Calculated properties

According to PBE, fluorite calcium fluoride has a volume of 14.0 Å³ per atom. Measurements on it find a volume of 13.59 Å³/atom (298 K, diffraction).
According to rev-vdW-DF2, GeSb2Se2Te2 (space group R3m) has a volume of 28.5 Å³ per atom.
At the PBE+D3(BJ) level, Ga4AsP3 (space group P-43m) shows a volume of 21.3 Å³ per atom.
According to MACE-MPA-0 (machine-learned potential), Ti3Co3GeSi2 (space group P-6) has a volume of 13.2 Å³ per atom.
According to PBEsol, Li2In5Ag (space group I4/mmm) has a volume of 20.8 Å³ per atom.
At the SevenNet-0 (machine-learned potential) level, Hf3Co2RuB3 (space group Amm2) shows a volume of 12.3 Å³ per atom.
At the PBE+D3(BJ) level, Sb4Se3Te3 (space group C2/m) shows a volume of 28.9 Å³ per atom.
At the PBE level, Ni2H (space group R-3m) shows a volume of 7.9 Å³ per atom.
At the MACE-MPA-0+D3(BJ) (machine-learned potential) level, SnSiO4 (space group I41md) shows a volume of 10.1 Å³ per atom.
At the PBEsol level, cobalt (space group Fm-3m) (remark: doubtful) shows a volume of 9.9 Å³ per atom. As measured, it has a volume of 11.13 Å³/atom (diffraction).
According to PET-OMat-S (machine-learned potential), palladium(II) selenide (space group P42/m) has a volume of 20.5 Å³ per atom. Experiment gives PdSe (P42/mbc) a volume of 19.50 Å³/atom (153 K, diffraction).
At the PET-OMat-S (machine-learned potential) level, ZrTi4N5 (space group I4/m) shows a volume of 10.2 Å³ per atom.